DFT results

When CuSbS$_{2}$ (space group Pnma) (+0.5% strain applied along the [001] axis) is calculated with PBEsol, the cell volume per atom is 20.0 Å3/atom. Experimentally, unstrained CuSbS2 (Pnma) has a volume of 20.70 Å³/atom (diffraction).

When ScRuFe₂O₆ (space group No. 146) is calculated with PET-OMat-S (machine-learned potential), the lowest ω$_{opt}$(Γ) (< 0 if imaginary) is 172.4 cm^-1.